Calculated properties

With vdW-DF-cx, we obtain for a two-dimensional crystal of C$_2$N$_2$H$_5$Cl (space group Cmc2$_1$, No. 36) (3 layers) a computed band gap of 3.33 eV.
Calculations on niobium monoselenide (space group P$\bar{6}$m2, No. 187) with DFT-HSE06 yield a computed band gap of 0.00 eV.
With DFT-HSE06, we obtain for the (110) Heusler TiPd$_2$Al surface (space group Fm$\bar{3}$m, No. 225) (6.6 Å film) a computed band gap of 0.00 eV.
Calculations on the (100) RhGa$_3$ surface (space group P4$_2$/mnm, No. 136) (9.7 Å film) with DFT-HSE06 yield a computed band gap of 0.00 eV.
Calculations on the (100) Ca$_6$ZnAl surface (space group I4/mmm, No. 139) (7.9 Å film) with HSEsol yield a computed band gap of 0.00 eV.
With r²SCAN+SOC, we obtain for the (11-20) surface of SrIr2CuGa4 (space group R-3m) (10.6 Å film) a computed band gap of 0.00 eV.
With r²SCANh, we obtain for fergusonite lutetium niobate (space group C2/c, No. 15) a computed band gap of 4.87 eV.
With MS0, we obtain for a (001) film of Fe2Pd6Ag (about 8 Å thick (on the ordered crystal's own axes)) a computed band gap of 0.00 eV.
Calculations on LaPd$_4$Sn$_6$ (space group I$\bar{4}$2m, No. 121) with DFT-r2SCAN yield a computed band gap of 0.00 eV.
With optB88-vdW, we obtain for TiCoAl5 (space group P4/mmm) a computed band gap of 0.00 eV.
Calculations on the (100) BaIrRhB$_2$ surface (space group I$\bar{4}$m2, No. 119) (5.8 Å film) with r²SCAN+SOC yield a computed band gap of 0.00 eV.
With HSE06+D3, we obtain for a two-dimensional crystal of Bi$_2$In$_3$SbTe$_9$ (space group Cm, No. 8) (2 layers) a computed band gap of 0.46 eV.
With DFT-HSE06, we obtain for the (100) surface of Zr5Ru (space group C2/m) (20.5 Å film) a computed band gap of 0.00 eV.
When Bi1.5In0.5Se3 (alloy, R-3m) is measured, the band gap is 0.6 eV (film, optical). Calculations on the (110) Bi$_3$InSe$_6$ surface (space group Cmc2$_1$, No. 36) (8.9 Å film) with DFT-r2SCAN yield a computed band gap of 1.30 eV.
Calculations on the (100) Pd$_3$Au surface (space group I4/mmm, No. 139) (7.9 Å film) with DFT-r2SCAN yield a computed band gap of 0.00 eV.
Calculations on LuB$_2$C (space group Pbam, No. 55) with DFT-HSE06 yield a computed band gap of 0.00 eV.
With HSE06+D3(BJ), we obtain for a two-dimensional crystal of Ta$_3$TeI$_7$ (space group P6$_3$mc, No. 186) (1 layer) a computed band gap of 1.39 eV.
Measurements on Sr2SnO4 (Cmce) find an optical gap of 4.6 eV (roughly, at an unstated temperature, by optical absorption). With WC, we obtain for strontium orthostannate (space group Cmce, No. 64) a computed band gap of 2.63 eV.
With HSE12s, we obtain for ZrPtSi (space group P6$_3$mc, No. 186) a computed band gap of 0.00 eV.
With HSE12, we obtain for the (001) TiTaMo$_2$ surface (space group Cmcm, No. 63) (6.7 Å film) a computed band gap of 0.00 eV.
With r²SCAN+SOC, we obtain for the (101) Ti$_2$Te surface (space group I4/mmm, No. 139) (13.0 Å film) a computed band gap of 0.00 eV.
Calculations on the (110) Mg$_3$HfNi$_4$ surface (space group P4/mmm, No. 123) (8.7 Å film) with HISS yield a computed band gap of 0.00 eV.
Calculations on the (010) surface of La3Al3Si (space group Imm2) (11.0 Å film) with HSE12+SOC yield a computed band gap of 0.00 eV.
With DFT-HSE06, we obtain for the (100) surface of AgCu9 (space group C2/m) (16.2 Å film) a computed band gap of 0.00 eV.
With DFT-HSE06, we obtain for the (100) surface of GaAl2P2Sb (space group I-4m2) (4.0 Å film) a computed band gap of 2.00 eV.
Calculations on the (001) PtPd$_8$Sn$_2$ surface (space group Immm, No. 71) (11.8 Å film) with DFT-r2SCAN yield a computed band gap of 0.00 eV.
With HSE06@PBE, we obtain for LaYAl$_2$O$_6$ (space group Imm2, No. 44) a computed band gap of 6.00 eV.
With HSE12+SOC, we obtain for the (100) CaCuPtGe$_2$ surface (space group I$\bar{4}$m2, No. 119) (6.3 Å film) a computed band gap of 0.00 eV.
Calculations on the (100) Au$_4$ZnGe surface (space group Fddd, No. 70) (9.4 Å film) with DFT-HSE06 yield a computed band gap of 0.00 eV.
Calculations on the (110) InGaNAs surface (space group Pmc2$_1$, No. 26) (16.4 Å film) with N12 yield a computed band gap of 0.32 eV.
Calculations on the (110) Ti$_4$AuIn$_3$ surface (space group P4/mmm, No. 123) (10.4 Å film) with DFT-HSE06 yield a computed band gap of 0.00 eV.
With vdW-DF2, we obtain for Zn$_5$STe$_4$ (space group Imm2, No. 44) a computed band gap of 0.70 eV.